Calculated properties

When Al4NP2Sb in Amm2 (Pm ordered phase, 62% dissimilar pairs) is calculated with PET-OMAD-S (machine-learned potential), the V/N is 19.2 Å^3/atom. We ran PET-OMat-S (machine-learned potential) on MoMnIrGe in F-43m and found that its ΔE_f is -0.19 eV per atom. When wurtzite zinc telluride in P6_3mc (uniaxial ε_[11-20] = +2%, ε_⊥ = 0) is calculated with GLLB-SC, the hole conductivity effective mass (directional harmonic mean) is 0.277 m0. Measurements on unstrained ZnTe (zincblende, F-43m) find a hole mass of 0.65 m_e. When Li9NTe3 in Pm-3m is calculated with MACE-MPA-0+D3(BJ) (machine-learned potential), the ΔE_f is -0.87 eV per atom. When Yb4Sb2O in I4/mmm (on the lattice of Eu4Sb2O) is calculated with PBEsol, the mean NN distance is 2.703 Å and the average distance from the Yb site to its first coordination shell is 2.456 Å. We ran PBEsol on BaZn2Si in Cmcm (remark: without LO-TO splitting) and found that its highest-frequency Γ mode without LO–TO splitting is 288 1/cm. When zincblende gallium(III) nitride in F-43m is calculated with PBEsol, the electron band mass is 0.16 m0. When it is measured, the electron mass is 0.15 m_e (zincblende, band edge). We ran r2SCAN+D3(BJ) on HfTaTeSSe2 in C2/m ((010) biaxial strain, ε = +1.6%) and found that its longest Te bond length in the first coordination shell is 2.844 Å and its ε_⊥ (normal to the (010) plane) is -0.357 %. When C8H14O4 in P1 ((010) biaxial strain, ε = -1%) is calculated with rVV10 (remark: doubtful: the cell may not be fully relaxed), the hole conductivity effective mass (directional harmonic mean) is 4.445 m0. When Ba4GeTeIBr in Imma (Imma ordered phase, 100% dissimilar pairs) is calculated with r2SCAN, the V/N is 42.9 Å^3/atom. We ran r2SCAN on Ca3CdO4 in R-3m and found that its ΔE_f is -2.76 eV per atom. We ran mBEEF on TiNi7 in P-6m2 (remark: doubtful) and found that its near-Fermi-level density of states (DOS, window half-width ≈ 0.2 eV) is 0.932 states/eV per atom. When Co2PtGaGe in Amm2 (under an applied pressure of 6 GPa) is calculated with r2SCAN, the magnetization M is 0.00 μB/atom. We ran PBEsol on MoCo2Cu in I4/mmm and found that its near-Fermi-level density of states (DOS, window half-width ≈ 0.2 eV) is 0.630 states/eV per atom and its ⟨v_F⟩ is 3.530 10⁵ m/s. We ran r2SCAN on Ta2Nb3Ag in Cmmm and found that its θ_D^el is 269.0 K. When ScMn2Ga4 in I4/mmm is calculated with r2SCAN+rVV10, the near-Fermi-level density of states (DOS, window half-width ≈ 0.2 eV) is 0.577 states/eV per atom, the spin polarization ratio near the Fermi energy is -11.15 % and the largest on-site spin moment is 3.220 μB. We ran rSCAN on CoAg2Cu in P4/mmm and found that its magnetization M is 0.49 μB/atom. When CdSr2MoO5 in Immm is calculated with SevenNet-0 (machine-learned potential) (remark: doubtful: it relaxed to a cell whose proportions differ from the given one's by over 8%), the V/N is 16.2 Å^3/atom. When manganese distannide in I4/mcm (uniaxial ε_[001] = +2.4%, ε_⊥ = 0) is calculated with PBEsol, the near-Fermi-level density of states (DOS, window half-width ≈ 0.2 eV) is 0.572 states/eV per atom, the spin polarization ratio near the Fermi energy is -29.96 %, the largest on-site spin moment is 2.307 μB, the magneto-crystalline anisotropy energy per atom (positive values indicate an easy axis) is -0.156 meV per atom, the MAE density (easy axis if positive) is -1.304 MJ/m³ and the M_orb for the most magnetic atomic species is 0.036 μB. In experiments on unstrained MnSn2 (I4/mcm), the ordered moment is 2.33 μB (for Mn). We ran r2SCAN+rVV10 on ScTaCoSi2 in C2/m and found that its calculated band gap E_g is 0.00 eV. We ran PBEsol on monteponite (cadmium(II) oxide) (+2.25% [001] uniaxial strain) (remark: without LO-TO splitting) and found that its highest-frequency Γ mode without LO–TO splitting is 279 1/cm. Measurements on unstrained CdO (rocksalt, Fm-3m) find a highest zone-centre phonon of 262 cm⁻¹ (infrared measurements). We ran rSCAN on Mo2Ru3 in P3m1 (under an applied pressure of 8 GPa) and found that its near-Fermi-level density of states (DOS, window half-width ≈ 0.2 eV) is 0.853 states/eV per atom. We ran HSE06+D3(BJ) on C6H14Cl2N2O2Zn in P-1 and found that its calculated band gap E_g is 5.73 eV. When Ti4PtNiAl6 in Imm2 (+0.5% biaxial strain in the (001) plane) is calculated with r2SCAN+rVV10, the V/N is 15.0 Å^3/atom.